Mg2SiO4 (Cmc21) | SevenNet-l3i5 (machine-learned potential) | V/N: 9.0 Å³ per atom; vs observed: Mg2SiO4 (Pnma): volume 10.37 Å³/atom (295 K, diffraction)
Rb3YI6 (R-3) | PET-MAD-S 1.6 (machine-learned potential) | V/N: 51.4 Å³ per atom